Computed values

Within PBE, a two-dimensional (2D) nanosheet of HfSTe (remark: without LO-TO splitting) is found to have a highest zone-center phonon of 284 cm⁻¹. In experiments on K0.5Bi0.5TiO3 (alloy, P4mm), the optical gap is 3.01 eV (ceramic, direct, UV-visible). Within revTPSS, KBiTi2O6 (P4/mmm) is found to have a calculated band gap of 1.91 eV. Within CHGNet 0.3.0 (machine-learned potential), La2TiFeO6 (P4/mmm) is found to have a lowest optical phonon at the zone centre (negative if imaginary) of -107.8 cm⁻¹. Be2CrCo (Fm-3m) was studied in MACE-MPA-0 (machine-learned potential), where its bulk modulus equals 170 GPa. Within MACE-MPA-0+D3(BJ) (machine-learned potential), SnGeP2 (R3m) is found to have a formation energy of 0.11 eV per atom. YSc6N7 (C2/m) (+2% biaxial strain in the (010) plane, other dimensions held) was studied in MACE-MPA-0+D3(BJ) (machine-learned potential), where its energy relative to the unstrained cell equals 13.64 meV/atom and its mean in-plane stress, positive in tension equals 8.978 GPa. Experimentally, PdPb2 (I4/mcm) has a volume of 22.95 Å³/atom (diffraction). PdPb2 (I4/mcm) was studied in PBE, where its volume equals 24.2 Å³ per atom. HfZrTiO6 (P3m1) was studied in SCAN, where its calculated smallest direct gap equals 2.421 eV. Within PBEsol, Ti4WC5 (R-3m) (-1% uniaxial strain along [0001]) is found to have a mean transverse strain of 0.235 %. In experiments on In2Te5 (phase not stated), the formation enthalpy is -175.3 kJ/mol (298.15 K). Within rev-vdW-DF2, In2Te5 (I4/m) is found to have a formation energy of -0.21 eV per atom. Within PBEsol, MgZnTe2 (P3m1) (+1.6% biaxial strain in the (0001) plane) is found to have a volume of 31.3 Å³ per atom. Within PBE, ZnSn2CdO4 (P4mm) is found to have a density of 5.609 g/cm³, a mean distance to the nearest neighbour of 2.165 Å, a lattice constant a of 3.889 Å, a lattice constant c of 9.380 Å and a mean distance from the Cd site to its 2 nearest neighbours of 2.285 Å. HgPbO3 (R32) (on the lattice of HgGeO3) was studied in r2SCAN, where its mean distance to the nearest neighbour equals 2.077 Å and its mean distance from the Pb site to its 6 nearest neighbours equals 2.110 Å. Sn2HfTiO6 (Amm2) (on the lattice of Pb2HfTiO6) was studied in HSE06, where its calculated band gap equals 3.00 eV. ScAlIn2O6 (R3) (+2.4% biaxial strain in the (10-10) plane, other dimensions held) was studied in PBEsol (remark: doubtful), where its hole mass (harmonic mean over directions) equals 2.180 m_e. Measurements on Ni (Fm-3m) find a band gap of 0 eV (a metal, no gap). Within PBE, hcp Ni (P63/mmc) (spins ferromagnetic) is found to have a calculated band gap of 0.00 eV.